{"compound": "alpha-BIBO", "experiment": "electronic permittivity = 2.9 (monoclinic, single crystal, along b, 300 K, polarized IR reflectivity)", "method": "r2SCAN", "high-frequency dielectric constant": 3.31, "frequency of the lowest Γ-point optical mode [cm^-1]": 134, "highest Γ-point phonon frequency including LO–TO splitting [cm^-1]": 1526, "mean wavenumber of the polar vibrational modes [cm^-1]": 181}
{"compound": "trigonal tantalum dioxide fluoride", "space_group": "P3121, trigonal", "method": "r2SCAN", "high-frequency dielectric constant": 3.72, "frequency of the lowest Γ-point optical mode [cm^-1]": 111, "highest Γ-point phonon frequency including LO–TO splitting [cm^-1]": 1040}
{"compound": "monoclinic ordered Sn0.5Ge0.5Te", "space_group": "P21/m, monoclinic", "method": "r2SCAN", "high-frequency dielectric constant": 19.30}
{"compound": "rhombohedral calcium hafnium zirconium nitride (Ca2HfZrN4)", "space_group": "R-3m, rhombohedral", "method": "r2SCAN", "high-frequency dielectric constant": 8.35, "frequency of the lowest Γ-point optical mode [cm^-1]": 72, "highest Γ-point phonon frequency including LO–TO splitting [cm^-1]": 642, "frequency of the softest polar mode [cm^-1]": 72, "static birefringence Δn(0)": 4.22}
{"compound": "orthorhombic lithium magnesium fluoride (LiMgF3)", "space_group": "Pnma, orthorhombic", "method": "r2SCAN", "high-frequency dielectric constant": 1.97, "lowest optical phonon frequency [cm^-1]": -36, "highest Γ-point phonon frequency including LO–TO splitting [cm^-1]": 652}
{"compound": "wolframite-type magnesium wolframate", "space_group": "P2/c, monoclinic", "method": "r2SCAN", "high-frequency dielectric constant": 4.10, "frequency of the lowest Γ-point optical mode [cm^-1]": 98, "highest Γ-point phonon frequency including LO–TO splitting [cm^-1]": 924}
{"compound": "orthorhombic cerium zirconium oxide (CeZr2O6)", "space_group": "Pca21, orthorhombic", "method": "r2SCAN", "high-frequency dielectric constant": 5.66, "frequency of the lowest Γ-point optical mode [cm^-1]": 67, "highest Γ-point phonon frequency including LO–TO splitting [cm^-1]": 784, "mean wavenumber of the polar vibrational modes [cm^-1]": 178}
{"compound": "tetragonal mercury zinc beryllium telluride (HgZnBe2Te4)", "space_group": "I-4, tetragonal", "method": "r2SCAN", "high-frequency dielectric constant": 8.39}
{"compound": "orthorhombic Cu2CdSiS4", "space_group": "Pmn21, orthorhombic", "method": "r2SCAN", "high-frequency dielectric constant": 6.76}
{"compound": "hexagonal radium strontium fluoride (Ra2SrF6)", "space_group": "P-62m, hexagonal", "method": "HSE06", "high-frequency dielectric constant": 2.40, "lowest optical phonon frequency [cm^-1]": 44, "maximum phonon frequency ω_max [cm^-1]": 351}
{"compound": "tetragonal lithium zinc chloride", "space_group": "I-42m, tetragonal", "method": "r2SCAN", "high-frequency dielectric constant": 2.61}
{"compound": "orthorhombic RuSbAs", "space_group": "Pmn21, orthorhombic", "method": "r2SCAN", "high-frequency dielectric constant": 21.24, "lowest optical phonon frequency [cm^-1]": 99, "highest Γ-point phonon frequency including LO–TO splitting [cm^-1]": 298, "maximum refractive index n over all polarization directions": 4.99, "mean Born effective charge Z* of ruthenium [e]": -6.18}
{"compound": "triclinic magnesium chlorite", "space_group": "P-1, triclinic", "method": "r2SCAN", "high-frequency dielectric constant": 2.84}
{"compound": "sulvanite Cu3VS4", "space_group": "P-43m, cubic", "method": "r2SCAN", "high-frequency dielectric constant": 6.83, "frequency of the lowest Γ-point optical mode [cm^-1]": 93, "highest Γ-point phonon frequency including LO–TO splitting [cm^-1]": 460, "1/ε_∞ − 1/ε_0": 0.0072}
{"compound": "orthorhombic potassium lithium palladium arsenide (KLiPdAs2)", "space_group": "Cmcm, orthorhombic", "method": "r2SCAN", "high-frequency dielectric constant": 13.87}
{"compound": "Ba(N3)2", "space_group": "C2/m", "method": "r2SCAN", "high-frequency dielectric constant": 2.72, "frequency of the lowest Γ-point optical mode [cm^-1]": 92, "highest Γ-point phonon frequency including LO–TO splitting [cm^-1]": 2259}